{"compound": "NbMo3As4", "space_group": "Pm", "system": "Ge substituting for As (site 1 of 4), under -1% of biaxial strain in the (001) plane (on the ordered crystal's own axes), 1 in 16", "method": "GGA-PBE", "D(E) averaged from about 0.4 eV below to about 0.4 eV above EF [states/eV per atom]": 0.563}
{"compound": "InTl", "space_group": "No. 166", "system": "(11-20)-oriented surface, thickness t = 10.4 Å", "expt.": "bulk InTl (phase not stated): band gap = 0 eV (a metal, no gap)", "method": "revPBE", "calculated band gap [eV]": 0.00}
{"compound": "KCl", "system": "(110) surface slab, roughly 11 Å in thickness, outermost K sites occupied by Na", "method": "r²SCAN", "E_vac − E_CBM [eV]": 1.93}
{"compound": "C15 HfZn2", "space_group": "Fd-3m", "expt.": "a = 7.32 Å (diffraction)", "method": "GGA-PBE", "a-axis length [Å]": 7.346}
{"compound": "Co2Rh", "space_group": "No. 164", "system": "(10-10)-oriented surface, thickness t = 9.0 Å", "method": "GGA-PBEsol", "electron work function [eV]": 4.43}
{"compound": "Cu4BN2Cl", "space_group": "No. 123", "system": "neutral Cl_N, 32-atom supercell, referenced to the pure elements", "method": "WC", "remark": "doubtful: it includes the strain energy of another functional's geometry", "E_f [eV]": 2.42}
{"compound": "Cu3Ni", "space_group": "No. 47", "system": "(110)-oriented surface, thickness t = 8.3 Å", "method": "GGA-PBE", "surface formation energy [J m⁻²]": 1.48}
{"compound": "TiSiGe", "space_group": "Fdd2", "system": "(100) surface, 4.9 Å film", "method": "GGA-PBEsol", "electron work function [eV]": 4.74}